1. α-quartz silica: PBE0 calculated min. direct gap 8.630 eV [experiment: SiO2 (P42/mnm): optical gap 8.75 eV (single crystal, 290 K, optical absorption threshold)]
2. trigonal Zr2N2S (P-3m1, no. 164): HSE03 calculated min. direct gap 2.419 eV
3. trigonal BAlP2 (P3m1, no. 156): GW (G₀W₀@PBE) calculated min. direct gap 2.046 eV
4. alpha-calcium fluoride, at 10 GPa: PBE0@PBE calculated min. direct gap 11.17 eV [experiment: CaF2 (fluorite, Fm-3m) at ambient pressure: smallest direct gap 11.7 eV (single crystal, Γ15-Γ1 interband transition, above exciton peak, reflection spectra)]
5. cubic AlAs (aluminum arsenide) (F-43m, no. 216), on the lattice of AlP: PBE calculated min. direct gap 2.886 eV [experiment: unstrained AlAs (F-43m): smallest direct gap 3.13 eV (Gamma-Gamma)]
6. Mg2ZnO3 (I4/mmm): HSE06@PBE calculated min. direct gap 5.081 eV
7. orthorhombic SnSiO4 (Cmmm, no. 65): PBE0@PBE calculated min. direct gap 4.782 eV
8. zinc-blende boron phosphide (F-43m, no. 216), -2.4% biaxial strain in the (001) plane: GW (G₀W₀@PBE) calculated min. direct gap 4.198 eV [experiment: BP (F-43m): smallest direct gap 4.25 eV (film, photo- and electroreflectance)]
9. rock-salt strontium sulfide (Fm-3m, no. 225): B3LYP calculated min. direct gap 4.787 eV [experiment: smallest direct gap 4.83 eV (NaCl structure, 2 K, at X)]
10. BN (F-43m), at 2 GPa: r2SCAN calculated min. direct gap 9.558 eV [experiment: BN (hexagonal (layered), P63/mmc): smallest direct gap 6.42 eV (film, 300 K, photocurrent excitation spectroscopy)]
11. fluorite-type strontium chloride: GW (G₀W₀@LDA) (remark: doubtful: the step to a band edge, which was taken from another method's bands, may not hold here) calculated min. direct gap 8.087 eV [experiment: band gap 7.5 eV (Cl K and L2)]
12. calcium carbide-I, at 15 GPa: r²SCAN+D3(BJ) calculated min. direct gap 2.175 eV
13. half-Heusler ScNiSb (F-43m), -0.5% biaxial strain in the (111) plane: PBEsol calculated min. direct gap 1.322 eV
14. rhombohedral InBPSb (R3m, no. 160): LDA+SOC calculated min. direct gap 0.517 eV
15. hexagonal lithium phosphide (P6_3/mmc, no. 194), -1% biaxial strain in the (0001) plane: AM05 calculated min. direct gap 2.033 eV
16. zinc-blende GaAs (F-43m), +1.2% uniaxial strain along [110]: GW (G₀W₀@PBE) calculated min. direct gap 1.106 eV [experiment: unstrained GaAs (zincblende, F-43m): band gap 1.4 eV]
17. antifluorite beryllium carbide, +0.8% uniaxial strain along [111]: rSCAN calculated min. direct gap 4.467 eV
18. zinc-blende gallium phosphide (F-43m, no. 216): PBEsol calculated min. direct gap 1.798 eV [experiment: smallest direct gap 2.74 eV (gap at the Γ point)]
19. tetragonal GaYN2 (P-4m2, no. 115): LAK calculated min. direct gap 2.304 eV
20. InAl2BN4 (P-42m), +2% uniaxial strain along [001]: PBE0@PBE calculated min. direct gap 3.980 eV
21. rhombohedral BTO: PBEsol calculated min. direct gap 2.519 eV [experiment: BaTiO3 (tetragonal, P4mm): smallest direct gap 3.13 eV (single crystal, 298 K, from k^2 extrapolation, optical absorption edge)]
22. cubic NaPF6 (sodium hexafluorophosphate) (Fm-3m, no. 225), +1.5% biaxial strain in the (001) plane: HSE06@PBE calculated min. direct gap 9.734 eV
23. CuAu-ordered GaAlN2, +0.5% biaxial strain in the (001) plane: PBE+D3 calculated min. direct gap 2.753 eV
24. rhombohedral CdZnS2 (R3m, no. 160): PBEsol calculated min. direct gap 1.263 eV
25. B1 calcium telluride, at 6 GPa: GW (G₀W₀@PBE) calculated min. direct gap 3.625 eV
26. tetragonal Li2CN2 (lithium cyanamide) (I4/mmm, no. 139): LDA calculated min. direct gap 3.421 eV
27. tetragonal MgZn2Te3 (I-4m2, no. 119): PBE calculated min. direct gap 1.389 eV
28. wurtzite cadmium selenide (P6_3mc, no. 186), -1% biaxial strain in the (0001) plane: PBEsol calculated min. direct gap 0.484 eV [experiment: unstrained CdSe (P63mc): band gap 1.74 eV (300 K)]
29. rhombohedral AgRhO2 (R-3m, no. 166), on the lattice of NaRhO2: SCAN calculated min. direct gap 1.011 eV
30. cesium silver indium chloride double perovskite: HSE06@PBE calculated min. direct gap 2.256 eV
31. NaN3 (R-3m), +3% uniaxial strain along [0001], other dimensions held: LDA calculated min. direct gap 4.180 eV
32. trigonal AlB2N2P (P3m1, no. 156), -3% biaxial strain in the (0001) plane, other dimensions held: HSEsol (remark: doubtful: the gap is so narrow that the bands may be crossed or inverted) calculated min. direct gap 2.450 eV